Computed values

Calculations on CsNaMoO4 (space group P3) with r2SCANh yield a calculated least direct gap of 5.95 eV, a density of 3.99 g/cm³ and an energy above competing phases of 28 meV/atom.
With r2SCAN+rVV10, we obtain for tetragonal SnHgK2Te4 (space group I-42m) a density of 5.58 g/cm³ and a cohesive energy of 2.70 eV/atom.
With r2SCAN, we obtain for 2H-silver indium oxide a density of 7.17 g/cm³.
With PBE, we obtain for hexagonal TlAgTh (space group P6_3mc) a magnetic moment of 0.0 μB per atom.
With a learned potential, on a structure that the potential relaxed and DFT didn't, we obtain for CuHgS4 (space group P2/m) a volume by a learned potential, on a structure that it relaxed and DFT didn't of 18.77 Å³ per atom, a formation energy by a learned potential, on a structure that it relaxed and DFT didn't of -0.075 eV per atom and an energy above rivals by a learned potential, on a structure that it relaxed and DFT didn't of 93 meV per atom.
Calculations on tetragonal NbLuBa2O6 (space group I4/m) with HSE06 yield a calculated band gap of 4.6 eV.
With r2SCAN+rVV10, we obtain for TlScZrS6 (space group C2/c) a density of 4.49 g/cm³, an energy above competing phases of 26 meV/atom and a cohesive energy of 4.77 eV/atom.
Calculations on hexagonal SnMgNa2 (space group P6_3/mmc) with r2SCAN yield a density of 2.85 g/cm³, an energy above competing phases of -39 meV/atom and a cohesive energy of 2.07 eV/atom.
Measurements on NiPS (P213) find a volume of 14.16 Å³/atom (diffraction). With r2SCAN, we obtain for monoclinic NiPS (space group P2/c) a volume of 16 Å³ per atom.
Calculations on monoclinic sulfuric acid (H2SO4) (space group C2/c) with PBE yield a density of 1.66 g/cm³, an energy above competing phases of -29 meV/atom and a cohesive energy of 4.00 eV/atom.
With r2SCAN, we obtain for orthorhombic CmIrAl (space group Pnma) a formation energy of -0.9 eV per atom.
With LDA, we obtain for IrPt2B2 (space group P63/mmc) a density of 17.26 g/cm³ and a states at Fermi level of 0.44 per eV per atom.
With r2SCAN+rVV10, we obtain for orthorhombic strontium hydroxide (Sr(OH)2) (space group Cmc2_1) a density of 3.57 g/cm³, an energy above competing phases of 69 meV/atom and a cohesive energy of 4.41 eV/atom.
Calculations on tetragonal Al12Ta2Ti3Si3 (space group I-4m2) (spin polarization neglected) with PBE yield a shear modulus of 93 GPa and a Young's modulus of 222 GPa.
Calculations on orthorhombic AlSbTe (space group Cmc2_1) with r2SCANh yield a calculated band gap of 2.2 eV.
With PBE, we obtain for tetragonal NaRbO (space group P4/nmm) a density of 3.66 g/cm³ and a cohesive energy of 2.70 eV/atom.